DFT results

1. ordered Sn0.5Ge0.5O2 (P-3m1, no. 164), (0001) in-plane biaxial strain of +2%: rVV10 (remark: doubtful) lattice constant c 8.842 Å
2. AuGe2 (Fm-3m): LDA density of states within about 0.2 eV of the Fermi level 0.507 states/eV per atom, mean Fermi velocity 9.007 10⁵ m/s
3. ordered Mg0.5Zn0.5O (P-4m2, no. 115), under +1.8% shear between [100] and [001]: LDA static dielectric constant 7
4. lithium hexafluoromanganate(IV) (P-3m1, no. 164), +2% (0001) biaxial strain, out-of-plane dimension fixed: PBEsol largest spin moment on one atom 2.731 μB, energy relative to the unstrained cell 1.800 meV/atom, mean in-plane stress, positive in tension 2.336 GPa
5. Ru2NiAg (R-3m): PBEsol density of states within about 0.2 eV of the Fermi level 1.318 states/eV per atom, mean Fermi velocity 3.093 10⁵ m/s, Drude plasma energy (mean over directions) 6.326 eV, Drude plasma energy (in the basal plane) 7.054 eV, Drude plasma energy (along c) 4.532 eV, resistivity times mean free path, ρλ (mean over directions) 5.771 10⁻¹⁶ Ω m²
6. PbHfSr2O6 (Fm-3m, no. 225): MACE-MPA-0 (machine-learned potential) formation energy -2.6 eV per atom
7. high tridymite (silicon dioxide), under +2.25% shear between [0001] and [1-100]: PBE mean distance to the nearest neighbour 1.615 Å, shortest distance from Si to its first shell of neighbours 1.612 Å, longest distance from Si to its first shell of neighbours 1.620 Å
8. Hf2ZrPb3O9 (Cm, no. 8): PBE (remark: doubtful) hole mass (harmonic mean over directions) 0.885 m_e
9. beta-nickel monoaluminide: PBE elastic Debye temperature 507.7 K
10. AlScYN3 (P3m1, no. 156), uniaxial strain ∥ [1-100]: -2.4%: LDA energy relative to the unstrained cell 6.704 meV/atom, uniaxial stress, positive in tension -8.161 GPa
11. chalcopyrite CuGaSe2 (I-42d), +1% uniaxial strain along [110]: MACE-MPA-0 (machine-learned potential) energy relative to the unstrained cell 0.493 meV/atom, uniaxial stress, positive in tension 0.693 GPa
12. Sc2AlP3 (P-6m2), at 2.5 GPa: r2SCAN volume 18 Å³ per atom
13. TiSnSr2O6 (I4/m, no. 87), (100) in-plane biaxial strain of -1.5%: PBE0 calculated smallest direct gap 5.599 eV
14. alpha-germanium monotelluride (R3m, no. 160), (11-20) in-plane biaxial strain of -0.8%: LDA energy relative to the unstrained cell 1.093 meV/atom, mean in-plane stress, positive in tension -0.855 GPa
15. Mg2ZnO3 (P-6m2), +1.2% uniaxial strain along [1-100]: MACE-MPA-0 (machine-learned potential) volume 11 Å³ per atom
16. ordered Sn0.5Ge0.25Si0.25O2 (P1, no. 1): SevenNet-l3i5 (machine-learned potential) transverse speed of sound in a polycrystal 4.190 km/s, elastic Debye temperature 630.2 K
17. SnCsClIBr (P4/mmm, no. 123): PBE mean electron effective mass 0.12 electron masses
18. Mg2ZrTiS6 (R3), -1% uniaxial strain along [11-20]: HSEsol calculated smallest direct gap 2.271 eV
19. ordered W0.25Mo0.75N (P-6m2, no. 187): PET-MAD-S 1.6 (machine-learned potential) shear modulus (Hill average) 158.2 GPa, Young's modulus (Hill average) 398.3 GPa, elastic constant C11 458.8 GPa, elastic constant C12 196.8 GPa, elastic constant C13 154.0 GPa, elastic constant C33 549.7 GPa
20. NaLaHfZrO6 (F-43m), on the lattice of NaLaHfTiO6: r2SCAN (remark: doubtful) mean electron effective mass 2.00 electron masses
21. 8H-silicon carbide (P63mc, no. 186): MACE-MPA-0+D3(BJ) (machine-learned potential) volume 10 Å³ per atom [experiment: volume = 10.34 Å³/atom (8-layer polytype, diffraction)]
22. CoPtGeSi (Pmn21): SevenNet-0 (machine-learned potential) shear modulus (Hill average) 33.17 GPa, Young's modulus (Hill average) 92.58 GPa, Poisson's ratio (Hill average) 0.395, longitudinal speed of sound in a polycrystal 4.304 km/s, transverse speed of sound in a polycrystal 1.791 km/s, elastic Debye temperature 248.9 K
23. cubic strontium hafnate (Pm-3m, no. 221): PBEsol lattice constant a 4.096 Å, density 7.591 g/cm³, mean distance to the nearest neighbour 2.218 Å, shortest distance from Hf to another atom 2.048 Å [experiment: a = 4.08 Å (perovskite, cubic perovskite cell); SrHfO3 (perovskite): density = 7.74 g/cm³ (from unit-cell volume)]
24. GeSn2N4 (Pm, no. 6): HSE06@PBE calculated smallest direct gap 1.666 eV
25. Zn5MgO6 (P-3m1, no. 164), uniaxial strain ∥ [11-20]: -3%: rigid-ion Morse (force field) energy relative to the unstrained cell 7.862 meV/atom, uniaxial stress, positive in tension -9.397 GPa
26. rock-salt barium sulphide, +2% uniaxial deformation along [001], cell otherwise fixed: PET-MAD-S 1.6 (machine-learned potential) energy relative to the unstrained cell 3.761 meV/atom, uniaxial stress, positive in tension 1.738 GPa
27. titania (P41212, no. 92), at p = 4.5 GPa: PBE (remark: without LO-TO splitting) highest zone-center phonon frequency 879 cm⁻¹ [experiment: TiO2 (rutile, P42/mnm) at ambient pressure: highest zone-centre phonon = 826 cm⁻¹ (Raman-active B2g mode)]
28. Ga7N2P5 (R3m, no. 160), (0001) in-plane biaxial strain of +1%: PET-OMat-S (machine-learned potential) energy relative to the unstrained cell 2.046 meV/atom, mean in-plane stress, positive in tension 1.788 GPa
29. H2PbCr2As2O10 (C2/m, no. 12): PBE density 5.151 g/cm³, mean distance to the nearest neighbour 1.632 Å, lattice constant a 9.182 Å, lattice constant b 6.206 Å, lattice constant c 7.697 Å, β of the conventional cell 113.7 °
30. ordered Ba0.5Sr0.5TeO3 (Pm, no. 6): LDA volume 17 Å³ per atom
31. SnSi2O6 (C2, no. 5), uniaxial strain ∥ [001]: -2%: MACE-MPA-0 (machine-learned potential) energy relative to the unstrained cell 1.252 meV/atom, uniaxial stress, positive in tension -1.329 GPa
32. Co2Cu (P-3m1, no. 164): PBEsol (remark: doubtful) density of states within about 0.2 eV of the Fermi level 0.753 states/eV per atom, spin polarisation near the Fermi level -56.84 %